{"compound": "Fe2 Ga1 La1", "space_group": "P63/mmc", "method": "PET-OMat-S (machine-learned potential)", "atomic volume [Å^3/atom]": 19}
{"compound": "chalcopyrite silver aluminium diselenide", "system": "-1.6% uniaxial strain along [110]", "method": "DFT-HSE06", "atomic volume [Å^3/atom]": 25, "measured": "unstrained AgAlSe2 (I-42d): volume 23.83 Å³/atom (diffraction)"}
{"compound": "Cd2 Pb3 Se5", "space_group": "R-3m", "method": "DFT-HSE06", "atomic volume [Å^3/atom]": 27}
{"compound": "In3 Sb2 Sc3 Te4", "space_group": "P-1", "method": "DFT-PBEsol", "atomic volume [Å^3/atom]": 28}
{"compound": "Ge4 Si5 Sn1", "space_group": "Imm2", "method": "DFT-r2SCAN", "atomic volume [Å^3/atom]": 22}
{"compound": "Hg3 S2 Te2 Zn1", "space_group": "P3m1", "system": "+1.2% biaxial strain in the (0001) plane", "method": "SevenNet-l3i5+D3(BJ) (machine-learned potential)", "atomic volume [Å^3/atom]": 29}
{"compound": "As2 Ge1 O8 Pb1", "space_group": "C2/m", "method": "DFT-PBEsol", "atomic volume [Å^3/atom]": 13}
{"compound": "Br1 O2 U1", "space_group": "Cmcm", "system": "+0.8% uniaxial strain along [100]", "method": "rVV10", "atomic volume [Å^3/atom]": 21, "measured": "unstrained Br1 O2 U1 (Cmcm): volume 20.63 Å³/atom (diffraction)"}